NbTiMoN<sub>3</sub> (Amm2), under biaxial strain of +0.8% in the (001) plane
functional: DFT-LDA
mean atomic volume: 9.9 Å^3/atom

AuCu3-type ThSn<sub>3</sub>
functional: PET-MAD-S 1.6 (machine-learned potential)
mean atomic volume: 26.1 Å^3/atom
measured: volume = 26.31 Å³/atom (diffraction)

TiN, under biaxial strain of +1.5% in the (001) plane
functional: r2SCAN+rVV10
mean atomic volume: 9.6 Å^3/atom
measured: unstrained TiN (Fm-3m): volume = 9.49 Å³/atom (diffraction)

PdFe (R-3m)
functional: EAM (force field)
mean atomic volume: 13.3 Å^3/atom

GeSi<sub>2</sub>N<sub>4</sub> (R3m)
functional: PET-MAD-S 1.6 (machine-learned potential)
mean atomic volume: 8.7 Å^3/atom

AuCuNiSn (Pmn2<sub>1</sub>)
functional: DFT (PBE)
mean atomic volume: 15.6 Å^3/atom

Ba<sub>2</sub>TiSnO<sub>6</sub> (Amm2)
functional: rigid-ion Morse (force field)
remark: doubtful
mean atomic volume: 13.4 Å^3/atom

CdZnTe<sub>2</sub> (I-42d)
functional: MACE-MPA-0 (machine-learned potential)
mean atomic volume: 33.1 Å^3/atom

SnPbGe<sub>2</sub> (Pmm2)
functional: r2SCAN meta-GGA
mean atomic volume: 30.3 Å^3/atom

Ti<sub>2</sub>CN (R-3m), under biaxial strain of +2% in the (0001) plane
functional: r2SCAN meta-GGA
mean atomic volume: 10.1 Å^3/atom

Sn<sub>3</sub>SeO<sub>6</sub> (P-1), under biaxial strain of -0.8% in the (001) plane
functional: rev-vdW-DF2
mean atomic volume: 16.3 Å^3/atom

Zr<sub>5</sub>CuSn<sub>3</sub> (P6<sub>3</sub>/mcm)
functional: PET-OMat-S (machine-learned potential)
mean atomic volume: 21.3 Å^3/atom

BaSiO<sub>3</sub> (Amm2), under biaxial strain of -2% in the (001) plane
functional: RPBE
mean atomic volume: 13.8 Å^3/atom

Al2InN3 (Cmc21), +1.5% biaxial strain in the (001) plane
functional: DFT (PBE)
mean atomic volume: 12.4 Å^3/atom

Na<sub>3</sub>LiS<sub>4</sub> (P3m1), under biaxial strain of +2% in the (0001) plane
functional: DFT-LDA
mean atomic volume: 19.8 Å^3/atom

WIr3O8 (C2/m), -0.75% biaxial strain in the (100) plane
functional: DFT (PBEsol)
mean atomic volume: 10.8 Å^3/atom

AlSbO4 (P3121)
functional: PET-OMAD-S (machine-learned potential)
mean atomic volume: 15.5 Å^3/atom

Sc<sub>4</sub>InN<sub>5</sub> (I4/m), under biaxial strain of -2.4% in the (100) plane
functional: DFT (PBE)
mean atomic volume: 11.5 Å^3/atom

Ho<sub>3</sub>Co<sub>8</sub>Sn<sub>4</sub> (P6<sub>3</sub>mc)
functional: DFT (PBE)
mean atomic volume: 16.9 Å^3/atom

rock-salt YBi (Fm-3m)
functional: r2SCAN meta-GGA
mean atomic volume: 31.7 Å^3/atom

Co<sub>3</sub>O<sub>4</sub> (Fd-3m), pressure: 8 GPa
functional: DFT (PBEsol)
mean atomic volume: 8.8 Å^3/atom
measured: Co3O4 (Fd-3m) at ambient pressure: volume = 9.43 Å³/atom (301 K, diffraction)

B2 AuZn (Pm-3m)
functional: DFT-LDA
mean atomic volume: 14.9 Å^3/atom
measured: volume = 15.58 Å³/atom (diffraction)

GaP (P6<sub>3</sub>/mmc)
functional: DFT-LDA
mean atomic volume: 16.3 Å^3/atom
measured: GaP (F-43m): volume = 20.24 Å³/atom (diffraction)

MnFe (P4/mmm), under uniaxial strain of +1.6% in the [001] direction
functional: DFT (PBEsol)
remark: doubtful
mean atomic volume: 10.1 Å^3/atom